## Sc4AlSnN2 (P-6m2)
r2SCAN results
reflectance at 450 nm: 46 %
reflectance at 550 nm: 49 %
reflectance at 633 nm: 50 %
reflectance at 650 nm: 51 %

## Sr3Ag2Sc2O5S2 (I4/mmm)
r2SCAN shifted to the HSE06 gap results
refractive index at 589 nm (E ⊥ c): 2.31
RI at 589 nm (along c): 2.35

## C2H2AgClN2S2 (P212121)
r2SCAN+rVV10 results
me*[010]: 1.5 mₑ
electron effective mass along a: 5.0 mₑ

## Pb4S5Sn (I4/mmm)
HSE06 results
theoretical VBM–CBM gap: 0.38 eV
experiment: Pb0.8Sn0.2S (alloy, Pnma): band gap 1.22 eV (295 K, diffuse reflectance)